Crystal & Space group & measured & Functional & Result \\
\hline
BaInSb & P3m1 & - & r2SCAN+rVV10 & calculated least direct gap 0.76 eV; calculated band gap with spin-orbit coupling 0.49 eV \\
Ba4SrAu2O8 & I4/mmm, no. 139 & - & HSE & calculated least direct gap 2.79 eV; calculated band gap with spin-orbit coupling 2.83 eV \\
aluminum arsenate (AlAsO4) & I-4, no. 82 & - & HSE & calculated least direct gap 6.69 eV \\
α-lead tin fluoride & - & PbSnF4 (fluorite, Fm-3m): band gap = 3.5 eV (quenched to room temperature) & HSE & calculated least direct gap 4.38 eV; calculated band gap with spin-orbit coupling 4.13 eV \\
kyawthuite (bismuth antimonate) & C2/c, no. 15 & - & HSE & calculated least direct gap 4.39 eV; calculated band gap with spin-orbit coupling 4.06 eV; density 8.25 g/cm³; energy above competing phases -67 meV/atom \\
Cu2ZnGeSe2S2 & Pmn21, no. 31 & Cu2ZnGeSe2S2 (alloy, I-4): band gap = 1.69 eV (film, external quantum efficiency edge) & HSE & calculated least direct gap 1.46 eV; calculated band gap with spin-orbit coupling 1.44 eV \\
Sr3As4 & Fdd2, no. 43 & - & HSE & calculated least direct gap 1.40 eV \\
spinel cobalt rhodite & - & - & PBE0 & calculated least direct gap 3.50 eV; density 7.12 g/cm³; energy above competing phases -94 meV/atom \\